Calculated properties

With MS-PBEl, we obtain for VW4Si3 (I4/mcm) a theoretical energy band gap of 0.00 eV.
Calculations on La2CrO6 (C2/c) with HISS+SOC yield a theoretical energy band gap of 4.02 eV. When it is measured, the band gap is 2.39 eV (powder, diffuse reflectance absorption edge).
With hybrid DFT (HSE06), we obtain for the (010) surface of PbBrI (Pnma) (11.2 Å film) a theoretical energy band gap of 3.43 eV.
Calculations on Ta8Rh (I4/mmm) with r²SCAN-L yield a theoretical energy band gap of 0.00 eV.